Task: estimate the DFT (PBE) result for Sc$_2$InAlO$_6$ in R3, No. 146 (R3 order with 46% unlike pairs).
Answer: volume per atom 11.4 A^3/atom

Q: What does PET-OMAD-S (machine-learned potential) give for half-Heusler MgCuBi (+2.25% biaxial strain in the (110) plane)?
A: The volume per atom is 21.8 A^3/atom.

In experiments on RuO2 (P42/mnm), the volume is 10.45 Å³/atom (diffraction).
Task: estimate the rVV10 result for pyrite-type RuO$_2$.
Answer: volume per atom 9.9 A^3/atom

Q: What does DFT (r2SCAN) give for Sr$_3$Zr$_2$O$_7$ in I4/mmm, No. 139?
A: The volume per atom is 15.0 A^3/atom.

When SiO2 (P3121) at ambient pressure is measured, the volume is 12.62 Å³/atom (diffraction).
Q: What does DFT (PBE) give for SiO$_2$ in P6$_3$22, No. 182 (at 6 GPa)?
A: The volume per atom is 14.2 A^3/atom.

Q: What does PET-MAD-S 1.6 (machine-learned potential) give for Ge$_7$C in Amm2, No. 38?
A: The volume per atom is 21.0 A^3/atom.

Task: estimate the PET-OMAD-S (machine-learned potential) result for HfTi$_3$Si$_3$Ge in Pm, No. 6.
Answer: volume per atom 15.4 A^3/atom

Q: What does DFT (PBEsol) give for TaAs in P$\bar{6}$2m, No. 189?
A: The volume per atom is 19.6 A^3/atom.

Task: estimate the DFT (PBE) result for Ba$_2$SnTiO$_6$ in P4/mmm, No. 123 (-3% biaxial strain in the (001) plane).
Answer: volume per atom 13.4 A^3/atom

Measurements on HfRu (Pm-3m) find a volume of 16.90 Å³/atom (diffraction).
Task: estimate the DFT (PBEsol) result for B2 HfRu in Pm$\bar{3}$m, No. 221.
Answer: volume per atom 16.4 A^3/atom

Q: What does DFT (r2SCAN) give for AlB2-type NbB2 in P6/mmm?
A: The volume per atom is 9.2 A^3/atom.

Task: estimate the revPBE result for half-Heusler YNiBi.
Answer: volume per atom 23.2 A^3/atom

Measurements on TiN (Fm-3m) find a volume of 9.51 Å³/atom (diffraction).
Task: estimate the DFT (PBEsol) result for TiN in P63/mmc.
Answer: volume per atom 9.6 A^3/atom

Q: What does MACE-MPA-0 (machine-learned potential) give for Au$_2$CuSn$_3$ in P$\bar{3}$m1, No. 164?
A: The volume per atom is 22.3 A^3/atom.

Q: What does r2SCAN+D3(BJ) give for W2Mo2S7Se in P3m1 (at 2 GPa)?
A: The volume per atom is 17.6 A^3/atom.

Experimentally, unstrained SnTe (Fm-3m) has a volume of 31.55 Å³/atom (diffraction).
Task: estimate the rev-vdW-DF2 result for SnTe in Cmcm, No. 63 (-1.5% uniaxial strain along [100]).
Answer: volume per atom 31.7 A^3/atom

When PbTeO3 (C2/c) is measured, the volume is 17.79 Å³/atom (diffraction).
Task: estimate the DFT (r2SCAN) result for PbTeO$_3$ in P2$_1$/m, No. 11.
Answer: volume per atom 17.7 A^3/atom

Q: What does DFT (r2SCAN) give for TaMo$_3$N$_4$ in C2/m, No. 12?
A: The volume per atom is 10.2 A^3/atom.

Task: estimate the DFT (PBEsol) result for Zr$_3$Al$_3$C$_5$ in P6$_3$/mmc, No. 194 (-2.4% biaxial strain in the (11-20) plane).
Answer: volume per atom 11.6 A^3/atom

As measured, unstrained Ta2O5 (Pmmm) has a volume of 12.73 Å³/atom (diffraction).
Q: What does PET-OMat-S (machine-learned potential) give for Ta$_2$O$_5$ in Cmmm, No. 65 (-1.5% uniaxial strain along [100])?
A: The volume per atom is 14.1 A^3/atom.

Task: estimate the DFT (PBEsol) result for Sn$_2$CSi$_5$ in Cmm2, No. 35.
Answer: volume per atom 20.2 A^3/atom

Q: What does DFT (PBEsol) give for Ga$_2$AlSbAs$_2$ in I$\bar{4}$m2, No. 119?
A: The volume per atom is 24.6 A^3/atom.

Task: estimate the DFT (PBEsol) result for HfZrSi2O8 in I-4m2 (+3% biaxial strain in the (001) plane).
Answer: volume per atom 11.4 A^3/atom

Task: estimate the SevenNet-0 (machine-learned potential) result for Co$_5$Cu$_3$ in Fmm2, No. 42 (-1% biaxial strain in the (010) plane).
Answer: volume per atom 11.2 A^3/atom

Task: estimate the DFT (PBEsol) result for TiNbN$_2$ in P$\bar{6}$m2, No. 187 (+1% uniaxial strain along [0001]).
Answer: volume per atom 9.9 A^3/atom

Task: estimate the PET-OMat-S (machine-learned potential) result for Sc2V2GeSi in P4mm (+1% uniaxial strain along [100]).
Answer: volume per atom 16.9 A^3/atom

Measurements on unstrained GaAs (F-43m) find a volume of 22.59 Å³/atom (diffraction).
Task: estimate the bond-order (force field) result for GaAs (-1% biaxial strain in the (110) plane).
Answer: volume per atom 22.4 A^3/atom

Measurements on unstrained Mo2SbS2 (P21/m) find a volume of 18.68 Å³/atom (diffraction).
Q: What does PET-OMAD-S (machine-learned potential) give for Mo$_2$SbS$_2$ in P2$_1$/m, No. 11 (-1% uniaxial strain along [001])?
A: The volume per atom is 18.3 A^3/atom.

Q: What does DFT-LDA give for CaGa$_2$P$_2$ in P6$_3$/mmc, No. 194?
A: The volume per atom is 20.1 A^3/atom.

Task: estimate the PET-OMAD-S (machine-learned potential) result for Y$_3$Sc$_4$N$_7$ in C2/m, No. 12 (C2/m order with 52% unlike pairs).
Answer: volume per atom 12.6 A^3/atom

Q: What does DFT (PBEsol) give for MgCdCr$_4$Se$_8$ in F$\bar{4}$3m, No. 216 (no spin)?
A: The volume per atom is 19.8 A^3/atom.

Q: What does DFT (PBE) give for Zn$_2$SnGeO$_6$ in R3, No. 146 (-3% biaxial strain in the (0001) plane)?
A: The volume per atom is 10.5 A^3/atom.